DFT results

Calculations on Ca2HfZrSb4 in P2/m with HSE06 hybrid DFT yield a formation energy from the elements of -0.9 eV atom⁻¹.

Calculations on L10 MnNi with HSE06 hybrid DFT yield a magnetization M of 2.5 μ_B/atom.

With DD-RSH-CAM, we obtain for Tl2HgSiSe4 in I-42m a calculated minimum direct band gap of 1.672 eV.

Calculations on wolframite-type NiO₄W (-3% isotropic strain within the (100) plane) with r2SCAN meta-GGA (remark: not the ground state) yield an atomic volume of 10 Å³/atom. In the lab, unstrained NiO4W (P2/c) shows a volume of 10.65 Å³/atom (diffraction).